When HfNb₃S₈ in I-42m is calculated with DFT-PBE, the formation energy per atom is -0.78 eV atom⁻¹. When SrPbTi₂O₆ in I4mm is calculated with DFT-PBEsol, the formation energy per atom is -2.84 eV atom⁻¹. When AgMnFeF₆ in P321 is calculated with PBE+U, the formation energy per atom is -2.46 eV atom⁻¹. When TiWAl₂ in P4/mmm is calculated with PET-OMat-S (machine-learned potential), the formation energy per atom is -0.15 eV atom⁻¹. We ran PET-MAD-S 1.6 (machine-learned potential) on ZrSiC₂ in P3m1 and found that its formation energy per atom is -0.15 eV atom⁻¹. We ran MACE-MPA-0 (machine-learned potential) on RuCoNiSi₆ in I4mm and found that its formation energy per atom is -0.40 eV atom⁻¹. When Nb₂VRh₉ in P6₃/mmc is calculated with DFT-PBE, the formation energy per atom is -0.46 eV atom⁻¹. Experiment gives RhSb3 (Im-3) a formation enthalpy of -140 kJ/mol (give or take 0.022, by direct synthesis calorimetry). When RhSb3 in Im-3 is calculated with PET-OMat-S (machine-learned potential), the formation energy per atom is -0.38 eV atom⁻¹.